| compound | space group | case | experiment | method | result |
|---|---|---|---|---|---|
| hexagonal InCu₂Sb | P6̄m2 | - | - | PBEsol | atomic volume 18 Å³/atom |
| hcp cadmium | P6₃/mmc | at a pressure of 1 GPa | Cd (P63/mmc) at ambient pressure: volume = 21.59 Å³/atom (diffraction) | r2SCAN | atomic volume 22 Å³/atom |
| tetragonal AlCo₂Ag | P4/mmm | - | - | PBE | formation energy 0.1 eV atom⁻¹ |
| Heusler ScPd₂In | - | - | - | r2SCAN | electronic density of states near the Fermi level (within about 0.2 eV) 0.465 states/eV per atom; ⟨v_F⟩ 6.856 10⁵ m/s |
| diamond (carbon) | - | -0.8% [001] uniaxial strain | C (diamond, Fd-3m): hole mass = 1.1 m_e (single crystal, effective mass from Hall data, natural p-type, Hall measurements) | PBE+D4 | direction-averaged hole mass m_h (harmonic mean) 0.338 m_e; strain energy 1.186 meV/atom; axial stress under uniaxial loading (tensile positive) -8.426 GPa |
| orthorhombic InAl₂P₃ | Imm2 | - | - | PET-OMAD-S+D3(BJ) (machine-learned potential) | atomic volume 21 Å³/atom |
| ScAg2Al | Fm-3m | on the lattice of LiAg2Al | - | PBEsol | nearest-neighbor distance averaged over all atoms 2.700 Å; ⟨d⟩ from the Sc site to its 8 NNs 2.700 Å |
| YGaN2 | P-4m2 | - | - | PET-OMAD-S (machine-learned potential) | C44 14.36 GPa; Hill-averaged Poisson ratio 0.396; isotropic aggregate V_P 5.735 km s⁻¹; polycrystalline transverse sound velocity 2.385 km s⁻¹; elastic Debye temperature θ_D 329.9 K |
| rhombohedral GaBAsSb | R3m | +2.4% biaxial strain in (0001), no Poisson relaxation | - | LDA | computed minimum direct band gap 0.631 eV |
| hexagonal lithium arsenide | P6₃/mmc | - | - | PBEsol+SOC | computed minimum direct band gap 1.657 eV |
| tetragonal boron thiophosphate | I4̄ | - | - | MACE-MPA-0 (machine-learned potential) | bulk modulus K 35 GPa |
| rhombohedral LiYSe₂ | R3̄m | - | - | LDA | average electron effective mass 0.38 m_e |
| wurtzite boron nitride | - | - | BN (hexagonal, P63/mmc): band gap = 5.9 eV | GW (G₀W₀@PBEsol) | computed electronic band gap 6.7 eV |
| tetragonal WMo₂ | I4/mmm | - | - | r2SCAN | electronic density of states near the Fermi level (within about 0.2 eV) 0.515 states/eV per atom; ⟨v_F⟩ 7.516 10⁵ m/s; Drude plasma energy ħω_p averaged over directions 7.989 eV; basal-plane Drude plasma energy ħω_p 7.953 eV; Drude plasma frequency for light polarized along c 8.059 eV; ρ_0λ averaged over transport directions 7.111 10⁻¹⁶ Ω m² |
| diamond cubic Si | Fd-3m | at 8 GPa | Si (Fd-3m) at ambient pressure: Poisson's ratio = 0.279, transverse speed of sound = 5.4 km/s, Debye temperature = 645 K (single crystal, 280 K); Si (cubic, Fd-3m) at ambient pressure: longitudinal speed of sound = 8.98 km/s (0 K) | PBE | Hill-averaged Poisson ratio 0.274; isotropic aggregate V_P 9.180 km s⁻¹; polycrystalline transverse sound velocity 5.119 km s⁻¹; elastic Debye temperature θ_D 636.6 K |
| half-Heusler ScPtSb | F-43m | - | - | LDA | atomic volume 20 Å³/atom |